First-principles data

DFT (PBEsol) run on Hf1 N2 V1 (P-6m2) finished: mass density = 10.80 g cm⁻³, average nearest-neighbor distance ⟨dNN⟩ = 2.122 Å, lattice parameter along the a axis = 2.935 Å, lattice parameter c = 5.306 Å, mean distance between the vanadium site and the 6 closest atoms = 2.090 Å
DFT-LDA run on Cr1 Ge1 Te3, sheet, +3.2% in-plane biaxial strain finished: electron affinity χ = 4.93 eV
MACE-MPA-0 (machine-learned potential) run on MgCo4O5 (I-4) (remark: without LO-TO splitting) finished: highest phonon wavenumber at q = 0 (without LO–TO splitting) = 481 cm⁻¹
DFT (r2SCAN) run on PtNi3GeSi3 (Pm), +1.5% uniaxial strain along [100] finished: N(E) within ~0.2 eV of EF = 0.270 states/eV per atom
DFT (PBEsol) run on ordered Hf2.5Zr2.5Pt3 (Amm2), +1% (001) biaxial strain finished: volume per atom = 19.2 Å^3/atom
DFT-LDA run on carbon, sheet, +2% in-plane biaxial strain finished: WF = 4.66 eV
MACE-MPA-0 (machine-learned potential) run on Ga1 In1 La1 Ni1 (Cmmm) finished: B0 = 67 GPa
WC run on Fe3 Ge1 Mn6 Si2 (P-3m1) finished: N(E) within ~0.4 eV of EF = 0.963 states/eV per atom, degree of spin polarisation around EF = 16.78 %, maximum site-projected spin moment = 2.131 μB
DFT (PBE) run on Co3NiB2 (Fmm2) finished: volume per atom = 8.7 Å^3/atom
SCAN run on Ba1 Nb2 O6 Sr1 (P4/mmm), shear strain of +6.75% between the [110] and [001] directions finished: N(E) within ~0.2 eV of EF = 0.258 states/eV per atom
SCAN run on Al1 Ga3 In2 P6 (Cm) finished: directionally averaged hole effective mass (harmonic mean) = 0.287 m₀
DFT (PBE) run on Al2 La1 O6 Y1 (I-42m), +1% (100) biaxial strain finished: directionally averaged hole effective mass (harmonic mean) = 1.006 m₀
PET-MAD-S 1.6 (machine-learned potential) run on NiSb2 (Pnnm), -1.6% biaxial strain in the (010) plane finished: volume per atom = 20.7 Å^3/atom [expt.: unstrained NiSb2 (Pnnm): volume 19.00 Å³/atom (diffraction)]
DFT (PBE) run on ordered Na0.5Li0.5C (Imm2), +3% equibiaxial strain in (010), other strain components zero finished: electron effective mass m* = 0.80 m₀
revPBE run on C2 Nb2 S1 Ta2 Te1 (Pmm2), uniaxial strain ε = +3% along [010] finished: N(E) within ~0.2 eV of EF = 0.304 states/eV per atom, energy difference ΔE with respect to the unstrained lattice = 11.11 meV per atom, σ (uniaxial, tension positive) = 7.941 GPa
DFT (PBEsol) run on indium monoselenide, sheet, uniaxial ΔL/L0 = +0.8% along the in-plane direction orthogonal to a shortest lattice vector finished: energy difference ΔE with respect to the unstrained lattice = 0.304 meV per atom, uniaxial membrane stress (negative in compression) = 0.398 N/m
PW91 run on alpha-cristobalite germanium dioxide (P41212) finished: volume per atom = 15.8 Å^3/atom [expt.: GeO2 (P42/mnm): volume 9.23 Å³/atom (diffraction)]
DFT (PBEsol) run on scandium aluminate (C2/m), -1.5% (001) biaxial strain (remark: doubtful) finished: electron effective mass m* = 1.33 m₀
optB86b-vdW run on ordered W0.75Mo0.25S2 (P-6m2), uniaxial strain ε = +0.5% along [1-100] finished: computed band gap = 0.82 eV [expt.: W0.75Mo0.25S2 (alloy, P63/mmc): optical gap 1.9 eV (1 layer, reflectance contrast at room temperature)]
RPBE run on HgZnO2 (P3m1) finished: lowest optical phonon frequency at Γ (imaginary shown as negative) = 36.80 cm⁻¹
DFT (PBEsol) run on Al1 La1 N4 Sc2 (P2/m) finished: formation energy from the elements = -1.43 eV atom⁻¹
DFT (PBEsol) run on Ag1 Na3 S2 (Ibam) finished: longest S bond length in the first coordination shell = 2.357 Å
LDA (VWN) run on iron(II) sulfide (F-43m) finished: N(E) within ~0.2 eV of EF = 1.051 states/eV per atom, mean Fermi speed = 3.600 10⁵ m/s, maximum site-projected spin moment = 0.000 μB [expt.: FeS (hexagonal): ordered moment 4 μB (for Fe, neutron diffraction)]
DFT (PBEsol) run on As2 Ga1 In3 N2 (P3m1) finished: volume per atom = 20.0 Å^3/atom
MACE-MPA-0+D3(BJ) (machine-learned potential) run on Al4PAsSb2 (Cm) finished: lowest optical phonon frequency at Γ (imaginary shown as negative) = 64.88 cm⁻¹
DFT (PBE) run on C1 Ga1 Pr3 (Pm-3m) finished: mass density = 6.861 g cm⁻³, average nearest-neighbor distance ⟨dNN⟩ = 2.686 Å, lattice parameter along the a axis = 4.961 Å, mean distance between the gallium site and the 12 closest atoms = 3.508 Å
DFT (PBEsol) run on Hf2 P1 Te2, sheet finished: formation energy from the elements = -1.04 eV atom⁻¹
PBE+D3(BJ) run on In3NSb2 (Immm), at 1.5 GPa finished: volume per atom = 21.9 Å^3/atom
PW91 run on Mn1 S4 Ti1 (P21/c) finished: N(E) within ~0.4 eV of EF = 0.704 states/eV per atom, degree of spin polarisation around EF = -15.52 %, maximum site-projected spin moment = 1.830 μB
DFT (PBE) run on Cu3 Li1 Si2 (P-3m1) finished: N(E) within ~0.4 eV of EF = 0.359 states/eV per atom
DFT (PBE) run on Hf1 S8 Ti1 Zr2 (P-4m2) finished: formation energy from the elements = -1.21 eV atom⁻¹
PBE+D3(BJ) run on arsenic telluride (C2/m), uniaxial strain ε = -0.8% along [100] (remark: without LO-TO splitting) finished: highest phonon wavenumber at q = 0 (without LO–TO splitting) = 189 cm⁻¹ [expt.: unstrained As2Te3 (alpha, monoclinic, C2/m): highest zone-centre phonon 200 cm⁻¹ (powder, 300 K, Raman spectroscopy)]